rSCAN predicts that Cu2Sb-type MnAlGe (space group P4/nmm) has a net magnetization of 0.72 Bohr magnetons per atom. Experiment gives it a net moment of 0.567 μB/atom (extrapolated to 0 K, by magnetisation measurements, on a single crystal).